Computed values

formula & symmetry & system & theory & atomic volume [A^3/atom] & measured \\
\hline
NbCoCu$_{4}$ & F$\bar{4}$3m, no. 216 & +3% biaxial strain parallel to (001) & HSEsol & 12.4 & - \\
C$_{6}$H$_{7}$NTe$_{3}$ & P2$_{1}$/m, no. 11 & - & HSE06+D3 & 15.5 & - \\
Sc2AsSb & P63/mmc & - & AM05 & 22.2 & - \\
PbCd$_{4}$Se$_{5}$ & Imm2, no. 44 & ε_[001] = -1.5%, uniaxial & HSE06 hybrid DFT & 30.9 & - \\
Au$_{6}$InSn & Pmmm, no. 47 & - & r2SCAN meta-GGA & 19.3 & - \\
EuAu$_{3}$Ga & I4mm, no. 107 & - & r2SCAN meta-GGA & 21.4 & - \\
Al$_{4}$As$_{3}$Sb & I$\bar{4}$2m, no. 121 & - & MACE-MPA-0+D3(BJ) (machine-learned potential) & 24.0 & - \\
CaAu2GeS2Se2 & P21212 & - & HSE06 hybrid DFT & 25.8 & - \\
tetragonal strontium iron molybdate & I4/m, no. 87 & - & MACE-MPA-0 (machine-learned potential) & 12.9 & Sr2FeMoO6 (I4/mmm): volume 12.28 Å³/atom (diffraction) \\
Mg$_{4}$Sc$_{6}$HfZr & I4/mmm, no. 139 & -2% biaxial strain parallel to (001) & DFT (PBEsol) & 22.4 & - \\
PdAl$_{2}$ & Fm$\bar{3}$m, no. 225 & - & DFT (PBEsol) & 17.1 & - \\
cadmium aluminate & Imma, no. 74 & - & r2SCAN+SOC & 10.6 & - \\